First-principles data

Within SevenNet-0 (machine-learned potential), TiGaBr6 (R-3) is found to have an average volume per atom of 29 Å³/atom. C6H8O4 (P1) (pressurized to 4 GPa) was studied in r²SCAN+D4 (remark: doubtful), where its electron band mass equals 2.37 m₀. La3Hg3Bi4 (I-43d) was studied in r²SCAN, where its average volume per atom equals 31 Å³/atom. LiMgAl4 (F-43m) was studied in MACE-MPA-0 (machine-learned potential) (remark: without LO-TO splitting), where its ω_max(Γ) equals 280 cm-1. Within PBEsol+DMFT, VPd6Au2 (C2/m) (+3% shear strain between [001] and [010]) is found to have a highest long-lived on-site d-electron moment in the paramagnetic (PM) phase of 1.642 μ_B, a largest equal-time local magnetic moment of any d shell of 2.394 μ_B and a mass enhancement m*/m of 1.974. GaSF (P3m1) (pressurized to 2 GPa) was studied in vdW-DF2, where its average volume per atom equals 20 Å³/atom. CaRuFeP2 (I-4m2) was studied in WC, where its average volume per atom equals 15 Å³/atom. wolframite NiWO4 ((010) biaxial strain, ε∥ = +2%, ε⊥ = 0) was studied in GGA-PBEsol, where its largest on-site spin moment equals 1.528 μ_B, its 50th-percentile optical transition energy equals 3.748 eV, its E_strain equals 9.422 meV/atom and its average in-plane stress (tensile positive) equals 7.392 GPa. In experiments on unstrained NiWO4 (P2/c), the ordered moment is 2.25 μB (single crystal, for Ni, single-crystal neutron diffraction). W2TiS6 (P-6m2) was studied in r²SCAN+D3(BJ), where its average volume per atom equals 19 Å³/atom. Within GGA-PBEsol, SrMgPt4Sn2 (R-3m) is found to have an average volume per atom of 20 Å³/atom. Zr2Ru3Ni (R-3m) was studied in r²SCAN+rVV10, where its enthalpy of formation equals -0.4 eV atom⁻¹. Within GGA-PBEsol, CaNi3Si2 (P6/mmm) (remark: without LO-TO splitting) is found to have an ω_max(Γ) of 409 cm-1. CdZn4S2Se3 (R3m) (-1.2% (0001) biaxial strain) was studied in HSE, where its lattice parameter a equals 3.965 Å, its unit-cell parameter c equals 49.69 Å, its calculated density equals 4.970 g cm⁻³, its average nearest-neighbor distance equals 2.405 Å, its shortest Zn nearest-neighbour distance equals 2.336 Å and its distance from Zn to its farthest first-shell neighbor equals 2.463 Å. Within r²SCAN, BaAu2P2 (I4/mmm) is found to have an enthalpy of formation of -0.5 eV atom⁻¹. Mn2AlInN (P4/mmm) was studied in SevenNet-l3i5 (machine-learned potential), where its enthalpy of formation equals -0.2 eV atom⁻¹. Within CHGNet 0.3.0+D3(BJ) (machine-learned potential), CaI2 (Pnma) is found to have a modulus of rigidity (Hill average) of 4.03 GPa, a Young's modulus (Voigt–Reuss–Hill average) of 11.27 GPa, a νH of 0.396, a polycrystalline longitudinal sound velocity of 2.407 km s⁻¹, a shear sound speed (polycrystalline) of 0.998 km s⁻¹ and an elastic Debye temperature θD of 98.17 K. TiSOCl6 (P-1) (pressurized to 1 GPa) was studied in r²SCAN+D3(BJ), where its electron band mass equals 2.54 m₀. Within r²SCAN+D3(BJ), TaPt2S3Se3 (Cm) is found to have an average volume per atom of 21 Å³/atom. Within GGA-PBEsol, UNiP2 (P4/nmm) is found to have a lattice parameter a of 3.695 Å, a unit-cell parameter c of 8.959 Å, a calculated density of 9.736 g cm⁻³, an average nearest-neighbor distance of 2.502 Å, a shortest U nearest-neighbour distance of 2.794 Å and a distance from U to its farthest first-shell neighbor of 2.998 Å. Within r²SCAN+D4, InGa3Al4Se8 (P3m1) is found to have a computed minimum direct band gap of 1.781 eV. Ba3ZrTi2O9 (Amm2) (+0.5% (001) biaxial strain) was studied in HSE, where its computed bandgap energy equals 3.5 eV. Within PET-MAD-S 1.6 (machine-learned potential), LaZnIn (P6_3mc) is found to have an average volume per atom of 26 Å³/atom. NiPt2Cu3 (Pmmm) was studied in GGA-PBEsol, where its average volume per atom equals 13 Å³/atom. Within HSE, In4Sb3Se (Cmmm) is found to have a computed bandgap energy of 0.0 eV.